[r2SCAN] CsSnI3 (cesium tin iodide) (Pnma) (remark: it relaxed far from the starting structure): cohesive energy = 2.60 eV per atom
[r2SCAN+rVV10] Ba2YInSe5 (barium yttrium indium selenide) (Cmc21): cohesive energy = 4.71 eV per atom
[AM05] L21 InMnNi2: magnetization M = 1.04 μB/atom; vs measured: saturation moment per atom = 1.1 μB
[G0W0@r2SCAN, plus r2SCAN's shift by spin-orbit coupling] Mg3N4SiSr (I41/a), geometry: r2SCAN: calculated min. direct gap = 4.66 eV
[PBEsol] Fe3Al2Si4 (iron aluminum silicide) (Cmcm): length of lattice vector a = 3.629 angstrom, b lattice parameter = 12.101 angstrom, cell parameter along the c axis = 9.975 angstrom; vs measured: a = 3.669, b = 12.385, c = 10.147 Å (293 K, diffraction, on the paper's own axes)
[r2SCAN+rVV10] tetragonal Mn2Sb: cell volume per atom = 18.3 A^3/atom; vs measured: volume = 18.17 Å³/atom (diffraction)
[r2SCAN+D4] LiBaB9O15 (R-3c): length of lattice vector a = 10.985 angstrom, cell parameter along the c axis = 17.016 angstrom; vs measured: a = 10.982, c = 17.067 Å (diffraction)
[HSE06] CuCd(SeO3)2 (P21/c): cell volume per atom = 14.9 A^3/atom; vs measured: volume = 14.13 Å³/atom (293 K, diffraction)
[vdW-DF2] KPb2Cl5 (potassium lead chloride) (P21/c): length of lattice vector a = 9.017 angstrom, b lattice parameter = 8.195 angstrom, cell parameter along the c axis = 12.923 angstrom, interaxial angle β = 90.05 degrees
[optB88-vdW] AgAlTe2 (I-42d): length of lattice vector a = 6.405 angstrom, cell parameter along the c axis = 12.163 angstrom; vs measured: a = 6.309, c = 11.85 Å (chalcopyrite, 298 K)
[r2SCAN+D4] CrB (Cmcm) (remark: in its own antiferromagnetic order): magnetization M = 0.00 μB/atom
[r2SCAN0] cubic Laves phase GdRh2: spin moment at the Gd site = 7.18 Bohr magnetons